DFT results

Crystal; Space group; Functional; Volume per atom [Å³/atom]; observed
Pt6GeGa2; P-6, no. 174; PBEsol; 15; -
Li; Fm-3m, no. 225; r²SCAN; 21; volume 21.35 Å³/atom (diffraction)